DFT results

| compound | space group | case | functional | result | expt. |
|---|---|---|---|---|---|
| trigonal Li₄BiSe₂I₃ | P3m1 | - | r2SCAN+D4 | density 4.40 g/cm³; energy above competing phases 22 meV/atom | - |
| monoclinic LiFe(AsO₄)Cl | P2₁/m | element: Li | r2SCAN+U | mean binding energy of the Li 5.32 eV per atom; mean voltage for removing all the Li 5.32 V; swelling with the Li, against the emptied crystal 8.9 %; energy above rivals with all the Li removed 183 meV per atom; mean voltage of taking out all its Li 5.32 V | - |
| orthorhombic Cr₂Se₂Br | Pnma | - | DFT-r2SCAN | magnetic moment 1.40 μB per atom | - |
| tetragonal LiMgGa₂ | I4/mmm | - | DFT-r2SCAN | magnetic moment 0.00 μB per atom | - |
| tetragonal MgOsSn₄ | I4/mcm | - | DFT-r2SCAN | bulk modulus 90 GPa | - |
| rhombohedral Ge₂O₃ | R-3c | - | DFT-r2SCAN | magnetic moment 0.00 μB per atom | - |
| Co3Sc2F15 | Pmm2 | - | r2SCAN+U | density 3.00 g/cm³; energy above competing phases 30 meV/atom | - |
| orthorhombic Na₂AgAs | Cmcm | - | DFT-PBE | density 4.05 g/cm³; energy above competing phases -58 meV/atom; cohesive energy 2.31 eV/atom | - |
| tetragonal Zr₂Ni₂AlSb | P-4m2 | - | DFT-PBE | formation energy -0.68 eV per atom | - |
| demicheleite-(I) (BiSI) | Pnma | - | r2SCAN+D4 | formation energy -0.50 eV per atom | formation enthalpy -121.7 kJ/mol (powder, 298 K, EMF of concentration cells) |
| orthorhombic TlCdI₂Cl | Cmcm | spin-restricted | DFT-r2SCAN | volume 34.1 Å³ per atom | - |
| KThTa2N5 | P4/mmm | - | DFT-r2SCAN | theoretical band gap 0.00 eV | - |
| BaOsH8 | I-4m2 | - | DFT-r2SCAN | Bader charge of H -0.28 e | - |
| BaMn2N2 | I4/mmm | double counting: following, kelvin: 600 | PBEsol+DMFT at 600 K, paramagnetic | paramagnet's gap by DMFT 0.7 eV; paramagnet's largest lasting local moment along one axis by DMFT 4.3 μB; largest instantaneous local moment along one axis by DMFT 4.41 μB | - |
| VF3 | P21/c | - | DFT-r2SCAN | magnetic moment 0.50 μB per atom | - |
| alpha-Pb₃O₂(SO₄) | - | - | a Pourbaix diagram (r2SCAN+rVV10, with tabulated energies of ions and oxides) | largest share of its atoms other than O and H that dissolve or leave as gas from pH 5 to 9 and from 0.6 to 1 V 100 %; volume of the solids with oxygen that it turns into where it is least stable from pH 5 to 9 and from 0.6 to 1 V, over its own 0.0; largest driving force to decompose in water from pH 5 to 9 and from 0.6 to 1 V 0.10 eV per atom; log10 of its highest solubility in mol/kg from pH 5 to 9 and from 0.6 to 1 V 0.00 | - |